DFT results

[a learned potential, on a structure that the potential relaxed and DFT didn't] Hf4N5 [I4/m, No. 87]: mean atomic volume of the structure optimised with a machine-learned potential and not with DFT = 12.51 Å3/atom, E_f (MLIP energy and geometry, not DFT-relaxed) = -1.776 eV per atom, energy relative to competing phases from a machine-learning potential, on a geometry optimized with the potential but not with DFT = 41 meV per atom
[a learned potential, on a structure that the potential relaxed and DFT didn't] TlSeIO7 [P-1, No. 2]: mean atomic volume of the structure optimised with a machine-learned potential and not with DFT = 15.04 Å3/atom, E_f (MLIP energy and geometry, not DFT-relaxed) = -0.598 eV per atom, energy relative to competing phases from a machine-learning potential, on a geometry optimized with the potential but not with DFT = 14 meV per atom
[a learned potential, on a structure that the potential relaxed and DFT didn't] Ni2Sc2Y5 [C2/c, No. 15]: mean atomic volume of the structure optimised with a machine-learned potential and not with DFT = 25.15 Å3/atom, E_f (MLIP energy and geometry, not DFT-relaxed) = -0.198 eV per atom, energy relative to competing phases from a machine-learning potential, on a geometry optimized with the potential but not with DFT = 30 meV per atom
[a learned potential, on a structure that the potential relaxed and DFT didn't] OsC3O3F2 [P3_1, No. 144]: mean atomic volume of the structure optimised with a machine-learned potential and not with DFT = 18.58 Å3/atom, E_f (MLIP energy and geometry, not DFT-relaxed) = -1.171 eV per atom, energy relative to competing phases from a machine-learning potential, on a geometry optimized with the potential but not with DFT = 123 meV per atom
[a learned potential, on a structure that the potential relaxed and DFT didn't] SnSc2 [Cmcm, No. 63]: mean atomic volume of the structure optimised with a machine-learned potential and not with DFT = 22.40 Å3/atom, E_f (MLIP energy and geometry, not DFT-relaxed) = -0.584 eV per atom, energy relative to competing phases from a machine-learning potential, on a geometry optimized with the potential but not with DFT = 98 meV per atom
[a learned potential, on a structure that the potential relaxed and DFT didn't] Cu2Te3I2 [R-3m, No. 166]: mean atomic volume of the structure optimised with a machine-learned potential and not with DFT = 30.30 Å3/atom, E_f (MLIP energy and geometry, not DFT-relaxed) = -0.112 eV per atom, energy relative to competing phases from a machine-learning potential, on a geometry optimized with the potential but not with DFT = 85 meV per atom
[a learned potential, on a structure that the potential relaxed and DFT didn't] V3Ca3Sr2O13 [P-3, No. 147]: mean atomic volume of the structure optimised with a machine-learned potential and not with DFT = 13.93 Å3/atom, E_f (MLIP energy and geometry, not DFT-relaxed) = -2.998 eV per atom, energy relative to competing phases from a machine-learning potential, on a geometry optimized with the potential but not with DFT = -6 meV per atom
[a learned potential, on a structure that the potential relaxed and DFT didn't] Ti4AuGeN3 [P2/m, No. 10]: mean atomic volume of the structure optimised with a machine-learned potential and not with DFT = 11.86 Å3/atom, E_f (MLIP energy and geometry, not DFT-relaxed) = -1.284 eV per atom, energy relative to competing phases from a machine-learning potential, on a geometry optimized with the potential but not with DFT = 63 meV per atom
[a learned potential, on a structure that the potential relaxed and DFT didn't] NiCo3As4Te4 [R3]: mean atomic volume of the structure optimised with a machine-learned potential and not with DFT = 17.85 Å3/atom, E_f (MLIP energy and geometry, not DFT-relaxed) = -0.300 eV per atom, energy relative to competing phases from a machine-learning potential, on a geometry optimized with the potential but not with DFT = 36 meV per atom
[a learned potential, on a structure that the potential relaxed and DFT didn't] TcBaK3Sb3F24 [P1, No. 1]: mean atomic volume of the structure optimised with a machine-learned potential and not with DFT = 14.39 Å3/atom, E_f (MLIP energy and geometry, not DFT-relaxed) = -2.803 eV per atom, energy relative to competing phases from a machine-learning potential, on a geometry optimized with the potential but not with DFT = 16 meV per atom
[a learned potential, on a structure that the potential relaxed and DFT didn't] Hf2Sc2O7 [C2/m, No. 12]: mean atomic volume of the structure optimised with a machine-learned potential and not with DFT = 11.39 Å3/atom, E_f (MLIP energy and geometry, not DFT-relaxed) = -3.859 eV per atom, energy relative to competing phases from a machine-learning potential, on a geometry optimized with the potential but not with DFT = 77 meV per atom
[a learned potential, on a structure that the potential relaxed and DFT didn't] NaPt8 [P-3m1]: mean atomic volume of the structure optimised with a machine-learned potential and not with DFT = 14.97 Å3/atom, E_f (MLIP energy and geometry, not DFT-relaxed) = -0.020 eV per atom, energy relative to competing phases from a machine-learning potential, on a geometry optimized with the potential but not with DFT = 63 meV per atom
[a learned potential, on a structure that the potential relaxed and DFT didn't] Ba5PdIn4P8 [C2]: mean atomic volume of the structure optimised with a machine-learned potential and not with DFT = 27.61 Å3/atom, E_f (MLIP energy and geometry, not DFT-relaxed) = -0.758 eV per atom, energy relative to competing phases from a machine-learning potential, on a geometry optimized with the potential but not with DFT = 145 meV per atom
[a learned potential, on a structure that the potential relaxed and DFT didn't] ZnZrGe [P4/nmm, No. 129]: mean atomic volume of the structure optimised with a machine-learned potential and not with DFT = 17.01 Å3/atom, E_f (MLIP energy and geometry, not DFT-relaxed) = -0.550 eV per atom, energy relative to competing phases from a machine-learning potential, on a geometry optimized with the potential but not with DFT = 55 meV per atom
[a learned potential, on a structure that the potential relaxed and DFT didn't] FeMnNaO4 [Pmmn, No. 59]: mean atomic volume of the structure optimised with a machine-learned potential and not with DFT = 11.64 Å3/atom, E_f (MLIP energy and geometry, not DFT-relaxed) = -1.860 eV per atom, energy relative to competing phases from a machine-learning potential, on a geometry optimized with the potential but not with DFT = 32 meV per atom
[a learned potential, on a structure that the potential relaxed and DFT didn't] Sr3Cd3Si4O14 [Cm]: mean atomic volume of the structure optimised with a machine-learned potential and not with DFT = 14.36 Å3/atom, E_f (MLIP energy and geometry, not DFT-relaxed) = -2.844 eV per atom, energy relative to competing phases from a machine-learning potential, on a geometry optimized with the potential but not with DFT = 34 meV per atom
[a learned potential, on a structure that the potential relaxed and DFT didn't] Si2H2S3 [Cmcm, No. 63]: mean atomic volume of the structure optimised with a machine-learned potential and not with DFT = 19.55 Å3/atom, E_f (MLIP energy and geometry, not DFT-relaxed) = -0.497 eV per atom, energy relative to competing phases from a machine-learning potential, on a geometry optimized with the potential but not with DFT = 31 meV per atom
[a learned potential, on a structure that the potential relaxed and DFT didn't] Zr5Mg4 [P6_3mc, No. 186]: mean atomic volume of the structure optimised with a machine-learned potential and not with DFT = 22.55 Å3/atom, E_f (MLIP energy and geometry, not DFT-relaxed) = 0.044 eV per atom, energy relative to competing phases from a machine-learning potential, on a geometry optimized with the potential but not with DFT = 50 meV per atom
[a learned potential, on a structure that the potential relaxed and DFT didn't] Ta2O5 [C2/m, No. 12]: mean atomic volume of the structure optimised with a machine-learned potential and not with DFT = 12.27 Å3/atom, E_f (MLIP energy and geometry, not DFT-relaxed) = -3.019 eV per atom, energy relative to competing phases from a machine-learning potential, on a geometry optimized with the potential but not with DFT = 67 meV per atom; vs experiment: Ta2O5 (Pmmm): volume 12.73 Å³/atom (diffraction); Ta2O5 (phase not stated): formation enthalpy -488.8 kcal/mol, or -3.028 eV/atom (298 K, combustion calorimetry)
[a learned potential, on a structure that the potential relaxed and DFT didn't] Ti8Au3N6 [P6_3/mmc, No. 194]: mean atomic volume of the structure optimised with a machine-learned potential and not with DFT = 11.59 Å3/atom, E_f (MLIP energy and geometry, not DFT-relaxed) = -1.376 eV per atom, energy relative to competing phases from a machine-learning potential, on a geometry optimized with the potential but not with DFT = 37 meV per atom
[a learned potential, on a structure that the potential relaxed and DFT didn't] PdHf4Ge4 [Pnma, No. 62]: mean atomic volume of the structure optimised with a machine-learned potential and not with DFT = 17.72 Å3/atom, E_f (MLIP energy and geometry, not DFT-relaxed) = -0.756 eV per atom, energy relative to competing phases from a machine-learning potential, on a geometry optimized with the potential but not with DFT = 42 meV per atom
[a learned potential, on a structure that the potential relaxed and DFT didn't] Sn2Pb3Nb3Ti6K [C2/m, No. 12]: mean atomic volume of the structure optimised with a machine-learned potential and not with DFT = 21.46 Å3/atom, E_f (MLIP energy and geometry, not DFT-relaxed) = -0.244 eV per atom, energy relative to competing phases from a machine-learning potential, on a geometry optimized with the potential but not with DFT = 42 meV per atom
[a learned potential, on a structure that the potential relaxed and DFT didn't] Ba3Y2O5 [I4/mmm]: mean atomic volume of the structure optimised with a machine-learned potential and not with DFT = 22.82 Å3/atom, E_f (MLIP energy and geometry, not DFT-relaxed) = -3.101 eV per atom, energy relative to competing phases from a machine-learning potential, on a geometry optimized with the potential but not with DFT = 70 meV per atom
[a learned potential, on a structure that the potential relaxed and DFT didn't] Zr5La2O13 [P1, No. 1]: mean atomic volume of the structure optimised with a machine-learned potential and not with DFT = 12.54 Å3/atom, E_f (MLIP energy and geometry, not DFT-relaxed) = -3.799 eV per atom, energy relative to competing phases from a machine-learning potential, on a geometry optimized with the potential but not with DFT = 46 meV per atom
[a learned potential, on a structure that the potential relaxed and DFT didn't] Zn4Pd8MoMg3 [Pm-3m, No. 221]: mean atomic volume of the structure optimised with a machine-learned potential and not with DFT = 14.55 Å3/atom, E_f (MLIP energy and geometry, not DFT-relaxed) = -0.522 eV per atom, energy relative to competing phases from a machine-learning potential, on a geometry optimized with the potential but not with DFT = 128 meV per atom
[a learned potential, on a structure that the potential relaxed and DFT didn't] ZnKSiBO5 [Pna2_1, No. 33]: mean atomic volume of the structure optimised with a machine-learned potential and not with DFT = 14.00 Å3/atom, E_f (MLIP energy and geometry, not DFT-relaxed) = -2.545 eV per atom, energy relative to competing phases from a machine-learning potential, on a geometry optimized with the potential but not with DFT = 105 meV per atom
[a learned potential, on a structure that the potential relaxed and DFT didn't] Nb8Co7Ge8 [F-43m]: mean atomic volume of the structure optimised with a machine-learned potential and not with DFT = 15.45 Å3/atom, E_f (MLIP energy and geometry, not DFT-relaxed) = -0.423 eV per atom, energy relative to competing phases from a machine-learning potential, on a geometry optimized with the potential but not with DFT = 83 meV per atom
[a learned potential, on a structure that the potential relaxed and DFT didn't] Rh2InSn [I4/mmm]: mean atomic volume of the structure optimised with a machine-learned potential and not with DFT = 16.30 Å3/atom, E_f (MLIP energy and geometry, not DFT-relaxed) = -0.486 eV per atom, energy relative to competing phases from a machine-learning potential, on a geometry optimized with the potential but not with DFT = 62 meV per atom
[a learned potential, on a structure that the potential relaxed and DFT didn't] Nb4ScSi3 [I4/mcm, No. 140]: mean atomic volume of the structure optimised with a machine-learned potential and not with DFT = 16.19 Å3/atom, E_f (MLIP energy and geometry, not DFT-relaxed) = -0.671 eV per atom, energy relative to competing phases from a machine-learning potential, on a geometry optimized with the potential but not with DFT = 60 meV per atom
[a learned potential, on a structure that the potential relaxed and DFT didn't] MnCuTe2 [I-42d, No. 122]: mean atomic volume of the structure optimised with a machine-learned potential and not with DFT = 27.70 Å3/atom, E_f (MLIP energy and geometry, not DFT-relaxed) = -0.247 eV per atom, energy relative to competing phases from a machine-learning potential, on a geometry optimized with the potential but not with DFT = 90 meV per atom
[a learned potential, on a structure that the potential relaxed and DFT didn't] AlCuCa2O4 [P4/mmm, No. 123]: mean atomic volume of the structure optimised with a machine-learned potential and not with DFT = 12.59 Å3/atom, E_f (MLIP energy and geometry, not DFT-relaxed) = -2.792 eV per atom, energy relative to competing phases from a machine-learning potential, on a geometry optimized with the potential but not with DFT = 70 meV per atom
[a learned potential, on a structure that the potential relaxed and DFT didn't] ZrBe2C2 [P-3m1]: mean atomic volume of the structure optimised with a machine-learned potential and not with DFT = 9.31 Å3/atom, E_f (MLIP energy and geometry, not DFT-relaxed) = -0.540 eV per atom, energy relative to competing phases from a machine-learning potential, on a geometry optimized with the potential but not with DFT = 83 meV per atom